r2SCAN0 predicts that B11 TiAg (P4/nmm) has a volume of 17 Å³/atom. As measured, TiAg (P4/mmm) has a volume of 17.17 Å³/atom (diffraction). PBE predicts that CuAl2-type FeGe$_{2}$ has a volume of 14 Å³/atom. r²SCAN predicts that monoclinic InBr$_{3}$ (C2/m, monoclinic) has a volume of 33 Å³/atom. Experimentally, InBr3 (C2/m) has a volume of 30.33 Å³/atom (diffraction). MS2 gives hexagonal Mn5Si3 (P63/mcm) a volume of 12 Å³/atom. Measurements on it find a volume of 12.44 Å³/atom (diffraction). HSE06 gives Co2MnSn (Fm-3m) a volume of 15 Å³/atom. In experiments on Co2MnSn (Fm-3m), the volume is 13.57 Å³/atom (diffraction). r2SCAN-L gives BiAgCs$_{2}$Br$_{6}$ double perovskite a volume of 37 Å³/atom. RPBE gives polydymite (Ni$_{3}$S$_{4}$) a volume of 16 Å³/atom. Measurements on Ni3S4 (Fd-3m) find a volume of 16.05 Å³/atom (diffraction). HSE06+D3 gives rhombohedral KIO$_{3}$ a volume of 17 Å³/atom. In experiments on KIO3 (P1), the volume is 17.78 Å³/atom (diffraction). r2SCAN+rVV10 predicts that scheelite-type WSrO$_{4}$ has a volume of 14 Å³/atom. PBE gives cubic ThS (Fm$\bar{3}$m, cubic) a volume of 23 Å³/atom. Experiment gives it a volume of 22.93 Å³/atom (diffraction). PBE gives green phase CuYb$_{2}$BaO$_{5}$ a volume of 14 Å³/atom. As measured, CuYb2BaO5 (Pnma) has a volume of 13.28 Å³/atom (diffraction). r2SCAN-L predicts that lacunar spinel Nb$_{4}$GaS$_{8}$ has a volume of 20 Å³/atom. In experiments on Nb4GaS8 (F-43m), the volume is 19.14 Å³/atom (293 K, diffraction).